First-principles data

At the DFT-PBE level, Ni₂ZnGa (Pmm2, no. 25) shows a density of states N(E) averaged over approximately EF ± 0.4 eV of 0.517 states/eV per atom.

At the DFT-PBEsol level, Ga₅AlP₃As₃ (Pmm2, no. 25) (uniaxial ε_[001] = +2%, ε⊥ = 0) (remark: doubtful) shows an effective mass of electrons of 0.07 mₑ.

At the GFN1-xTB (tight binding) level, gamma-Si₃N₄ (Fd3̄m, no. 227) (under an applied pressure of 20 GPa) shows an atomic volume of 8.4 Å^3/atom. In experiments on Si3N4 (P63/m) at ambient pressure, the volume is 10.39 Å³/atom (200 K, diffraction).

At the GW (G₀W₀@PBE) level, Ge₄SSe₂Te (Pm, no. 6) ((001)-plane biaxial strain: -2%) shows a theoretical lowest direct bandgap of 0.816 eV.